DFT results

- Zn<sub>2</sub>FeTa<sub>2</sub>O<sub>8</sub> (C2/c, no. 15): r2SCAN+U+rVV10 formation energy -2.5 eV per atom
- Mn3CuPo4 (P-42m): r2SCAN with spin-orbit coupling, self-consistent self-consistent anisotropy constant K in r2SCAN 5.73 MJ/m³, self-consistent anisotropy energy per magnetic atom in r2SCAN 2.908 meV
- La<sub>4</sub>Tc<sub>3</sub>O<sub>12</sub> (R-3, no. 148), (0001)-oriented surface: r2SCAN meta-GGA surface energy 0.9 J/m²
- SrCu<sub>3</sub>SbO<sub>5</sub> (Pmmm, no. 47): r2SCAN meta-GGA calculated band gap 0.2 eV
- Y<sub>6</sub>Fe<sub>3</sub>Ni (Cm, no. 8): r2SCAN meta-GGA net magnetic moment 0.0 μB per atom
- Sr<sub>2</sub>LaTaO<sub>6</sub> (Pc, no. 7): r2SCAN meta-GGA density 6.56 g/cm³, energy above competing phases 1 meV/atom, cohesive energy 6.63 eV/atom
- BeZnP<sub>2</sub> (Pca2<sub>1</sub>, no. 29): r2SCAN meta-GGA net magnetic moment 0.0 μB per atom
- HfMn (C2/m, no. 12): r2SCAN meta-GGA volume 17 Å³ per atom
- Fe<sub>13</sub>Si<sub>2</sub> (P-1, no. 2), (-211)-oriented surface: r2SCAN meta-GGA work function 4.7 eV
- NbTeF<sub>2</sub> (P4/mmm, no. 123): r2SCAN+rVV10 density 6.02 g/cm³, energy above competing phases 162 meV/atom, cohesive energy 4.85 eV/atom, states at Fermi level 0.32 per eV per atom
- Zr3O2 (P6122): r2SCAN meta-GGA density 6.75 g/cm³, energy above competing phases 49 meV/atom, cohesive energy 6.86 eV/atom, states at Fermi level 0.43 per eV per atom
- CoNi<sub>3</sub>Ge<sub>2</sub> (P2<sub>1</sub>/m, no. 11): r2SCAN meta-GGA volume 11 Å³ per atom
- U<sub>2</sub>Os<sub>3</sub>Si (P6<sub>3</sub>/mmc, no. 194): r2SCAN meta-GGA volume 17 Å³ per atom
- Cu<sub>3</sub>MoO<sub>3</sub> (Amm2, no. 38): r2SCAN meta-GGA volume 13 Å³ per atom
- CoMnO<sub>2</sub>(BO<sub>3</sub>) (P2<sub>1</sub>/c, no. 14): r2SCAN+U formation energy -1.8 eV per atom
- BaLaTiS4 (P4/nmm): HSE06 hybrid DFT calculated least direct gap 1.41 eV, density 4.19 g/cm³, energy above competing phases 44 meV/atom
- MnScThO<sub>5</sub> (P-1, no. 2): r2SCAN+U volume 12 Å³ per atom
- CoInIrS<sub>4</sub> (Imma, no. 74): r2SCAN+rVV10 volume 18 Å³ per atom
- FeF<sub>3</sub> (P4<sub>1</sub>32, no. 213): a learned potential, on a structure that the potential relaxed and DFT didn't volume by a learned potential, on a structure that it relaxed and DFT didn't 14.25 Å³ per atom, formation energy by a learned potential, on a structure that it relaxed and DFT didn't -2.473 eV per atom, energy above rivals by a learned potential, on a structure that it relaxed and DFT didn't 125 meV per atom [experimental value: FeF3 (R-3c): volume = 12.98 Å³/atom (diffraction), formation enthalpy = -1042.3 kJ/mol (298 K)]
- Rh<sub>2</sub>Se<sub>3</sub> (R-3, no. 148): r2SCAN meta-GGA volume 20 Å³ per atom
- spinel MgAl<sub>2</sub>S<sub>4</sub>, (100)-oriented surface: r2SCAN meta-GGA surface energy 0.5 J/m²
- Mg<sub>6</sub>Ni<sub>3</sub>Fe<sub>2</sub>O<sub>12</sub> (C2/m, no. 12): r2SCAN+U volume 10 Å³ per atom
- FeGa<sub>2</sub>N<sub>3</sub> (Cmc2<sub>1</sub>, no. 36): r2SCAN meta-GGA (remark: not an altermagnet) spin polarisation of a current along its best direction 0.00 %, largest altermagnetic splitting 0.00 eV, mean altermagnetic splitting 0.000 eV
- ScTiCN (R3m, no. 160): HSE06 hybrid DFT calculated band gap 0.0 eV